When Nb4TiCN4 (R3m) is calculated with GGA-PBEsol, the DOS within ~0.2 eV of E_F is 0.443 states/eV per atom. We ran GGA-PBEsol on 2H-CuAlO2 (P63/mmc) (at 12 GPa) and found that its volumetric change is -5.930 %. We ran PET-OMat-S (machine-learned potential) on aluminum tungsten nitride (AlWN2) (P-3m1, #164) and found that its ΔH_f is -0.68 eV atom⁻¹. We ran LAK on In3GaTeSe3 (P3m1, #156) and found that its electron band mass is 0.12 m_e. We ran GGA-PBE on YNi4GeSi (Pnma) and found that its cell length a is 11.26 Å, its unit-cell parameter b is 3.973 Å and its unit-cell parameter c is 8.608 Å. When rubidium arsenide (Rb2As3) (Fmmm, #69) is calculated with r²SCAN, the ΔH_f is -0.56 eV atom⁻¹. We ran GGA-PBEsol on HfSiO4 (P21) and found that its ΔH_f is -3.12 eV atom⁻¹. When HfSiO4 (I41/amd) is measured, the formation enthalpy is -2050 kJ/mol (powder, 298 K, drop solution calorimetry). When 2H-CuInO2 (P63/mmc) is calculated with HSE, the calculated direct band gap is 2.428 eV. We ran PET-OMat-S (machine-learned potential) on AgAlTe2 (P-3m1) (-1.5% biaxial strain in the (0001) plane) (remark: without LO-TO splitting) and found that its maximum zone-center phonon frequency (no LO-TO splitting) is 261 cm-1. When ScN (scandium mononitride) (P-6m2, #187) is calculated with PET-OMat-S+D3(BJ) (machine-learned potential), the ΔE (vs. P63/mmc phase) is 376.0 meV atom⁻¹. We ran WC on B1 zirconium monocarbide and found that its DOS within ~0.2 eV of E_F is 0.153 states/eV per atom, its Fermi-surface average of v_F is 5.654 10⁵ m/s, its G_VRH is 173.6 GPa, its E_VRH is 418.9 GPa, its elastic tensor component C11 is 503.2 GPa and its elastic tensor component C12 is 105.4 GPa. In experiments on it, the shear modulus is 172 GPa (single crystal, 298 K, carbon-deficient, C/Zr 0.94-0.89), the Young's modulus is 395 GPa (298 K), the C11 is 472 GPa (rock salt, single crystal) and the C12 is 98.7 GPa (rock salt, single crystal). We ran optB88-vdW on ordered SnS0.125Te0.875 (Pmmm, #47) and found that its ΔH_f is -0.37 eV atom⁻¹.